Computed values

We ran r²SCAN+D3(BJ) on W₄SSe₆Te (Cm, No. 8) (-1.5% biaxial strain in the (100) plane) (remark: doubtful) and found that its effective mass of electrons is 0.47 m0.

We ran rSCAN on cubic strontium titanium oxide (at 10 GPa) and found that its effective mass of electrons is 0.57 m0. As measured, SrTiO3 (Pm-3m) has an electron mass of 1.8 mₑ (roughly, a density-of-states mass, at light doping, below 9 K, from the electronic specific heat, on Nb-doped single crystals).

We ran rev-vdW-DF2 on Pb₅MgS₄Se₂ (Amm2, No. 38) (remark: doubtful) and found that its effective mass of electrons is 0.53 m0.

We ran PBE on AlInGa₄N₆ (Cm, No. 8) (+1.5% shear strain between [100] and [010]) and found that its effective mass of electrons is 0.16 m0.

When Ga₃Al₃P₄As₂ (Pmm2, No. 25) is calculated with LDA, the effective mass of electrons is 0.33 m0.

We ran LDA on Cd₄Pb₂SeS₅ (P3m1, No. 156) (remark: doubtful) and found that its effective mass of electrons is 0.20 m0.

We ran PBE+D3(BJ) on VBrCl (Cm, No. 8) (remark: doubtful) and found that its effective mass of electrons is 1.52 m0.

We ran PBE on SiGe3O8 (C2) (+2% uniaxial strain along [010], other dimensions held) and found that its effective mass of electrons is 0.51 m0.

We ran GLLB-SC on 1:2 ordered perovskite barium magnesium niobate and found that its effective mass of electrons is 0.93 m0.

When LaOBiTe₂ (P4/nmm, No. 129) is calculated with PBE+D3(BJ) (remark: doubtful), the effective mass of electrons is 0.17 m0.

When zinc(II) selenide (ZnSe) (R3m, No. 160) (+0.5% biaxial strain in the (0001) plane) is calculated with PBE+D4, the effective mass of electrons is 0.10 m0. Experiment gives unstrained ZnSe (phase not stated) an electron mass of 0.17 m_e (300 K, zincblende and wurtzite not distinguished).

When Y2Si3As4O3 (P-421m) is calculated with PBE (remark: doubtful), the effective mass of electrons is 0.64 m0.